Task: estimate the optPBE-vdW result for rocksalt AsNp.
Answer: atomic volume 25 A^3/atom
Experiment gives AsNp (Fm-3m) a volume of 24.67 Å³/atom (diffraction).

Task: estimate the GGA-PBEsol result for Ca3As2P (space group P-62m).
Answer: atomic volume 25 A^3/atom

Task: estimate the GGA-PBEsol result for rhombohedral Ga3InLa4 (space group R-3m).
Answer: atomic volume 27 A^3/atom

Q: What does rev-vdW-DF2 give for orthorhombic Sb2Se3 (space group Pnma)?
A: The atomic volume is 27 A^3/atom.
Experiment gives it a volume of 26.92 Å³/atom (diffraction).